First-principles data

Q: What does r2SCAN give for In5AlAs2Sb4 (P3m1)?
A: The atomic volume is 31.9 Å³/atom.

Task: estimate the N12 result for In3Al3NP5 (P3m1, #156) (under 1.5 GPa pressure).
Answer: atomic volume 20.3 Å³/atom

Q: What does LDA give for Nb2Se3 (P2_1/m, #11)?
A: The atomic volume is 19.0 Å³/atom.
Experiment gives it a volume of 20.02 Å³/atom (diffraction).

Q: What does PBEsol give for FeCo2PtB2 (Fmm2, #42)?
A: The atomic volume is 9.5 Å³/atom.

Task: estimate the B3LYP result for HgBe3S3Se (R3m, #160).
Answer: atomic volume 18.2 Å³/atom

Task: estimate the r2SCAN result for CdSnPAs (I2_12_12_1, #24) (+1% (100) biaxial strain).
Answer: atomic volume 27.1 Å³/atom

Task: estimate the PBEsol result for KNaHgF6 (P312).
Answer: atomic volume 18.1 Å³/atom

Task: estimate the BLYP+D3 result for monoclinic Ba2BiSbO6 (+2% strain applied along the [100] axis).
Answer: atomic volume 17.1 Å³/atom
Measurements on unstrained Ba2BiSbO6 (C2/m) find a volume of 15.54 Å³/atom (diffraction).

Q: What does PBEsol give for Hg3Mg3ZnSe7 (R3, #146)?
A: The atomic volume is 26.6 Å³/atom.

Q: What does PET-MAD-S 1.6 (machine-learned potential) give for A15 Ta3Si?
A: The atomic volume is 16.6 Å³/atom.

Task: estimate the PBEsol result for Ga3Al4Sb7 (I-4m2).
Answer: atomic volume 28.9 Å³/atom

Q: What does rVV10 give for WOCl3 (Cmcm)?
A: The atomic volume is 22.1 Å³/atom.

Q: What does r2SCAN give for Ag3VS3Se (R3m, #160)?
A: The atomic volume is 27.3 Å³/atom.

Q: What does PBEsol give for HfPdAgSi2 (I-4m2, #119)?
A: The atomic volume is 15.8 Å³/atom.

Task: estimate the HSE06 result for TaAlB (Cmcm, #63).
Answer: atomic volume 12.4 Å³/atom

Task: estimate the optB88-vdW result for zinc-blende MnTe (remark: not the ground state).
Answer: atomic volume 31.6 Å³/atom
As measured, MnTe (P63/mmc) has a volume of 25.08 Å³/atom (diffraction).

Q: What does r2SCAN give for Fr2CsK3Br6 (C2/m, #12)?
A: The atomic volume is 43.0 Å³/atom.

Task: estimate the Hartree-Fock+SOC result for Ge3N2O3 (Cmcm, #63) (remark: doubtful: it relaxed to a cell whose proportions differ from the given one's by over 8%).
Answer: atomic volume 10.6 Å³/atom

Task: estimate the SOGGA result for MoCu2Ni (P4/mmm).
Answer: atomic volume 12.3 Å³/atom

Q: What does PBEsol give for BaSr3Pd (I4mm, #107)?
A: The atomic volume is 44.8 Å³/atom.

Task: estimate the PBEsol result for MgCd3Te3S (Cm, #8).
Answer: atomic volume 31.2 Å³/atom

Q: What does PBEsol give for KCaBN2 (I-4m2)?
A: The atomic volume is 20.2 Å³/atom.

Q: What does PBEsol give for NaCeS2 (R-3m, #166)?
A: The atomic volume is 23.7 Å³/atom.

Q: What does HSE12s give for Nb2IrPt5 (I4/mmm)?
A: The atomic volume is 15.3 Å³/atom.

Q: What does r2SCAN give for Ba3NiO4 (I4/mmm)?
A: The atomic volume is 17.3 Å³/atom.

Q: What does r2SCAN give for ZrTi2W (P4/mmm)?
A: The atomic volume is 18.1 Å³/atom.

Q: What does PBEsol give for Sr3La3P3Te2Se (Cm, #8)?
A: The atomic volume is 30.2 Å³/atom.

Q: What does GAM give for CaCuRuGe2 (I-4m2)?
A: The atomic volume is 18.2 Å³/atom.

Q: What does PET-OMat-S (machine-learned potential) give for Cd2HgS2Te (Imm2, #44) (-1.5% (010) biaxial strain)?
A: The atomic volume is 29.0 Å³/atom.

Task: estimate the MACE-MPA-0 (machine-learned potential) result for Cs2KCuF6 (Fm-3m) (-0.8% biaxial strain in the (111) plane).
Answer: atomic volume 18.8 Å³/atom

Task: estimate the LDA result for AlSCl (P2_1/m, #11).
Answer: atomic volume 21.8 Å³/atom

Task: estimate the PET-OMat-S (machine-learned potential) result for Al3P2As (Imm2) (at 1 GPa).
Answer: atomic volume 21.4 Å³/atom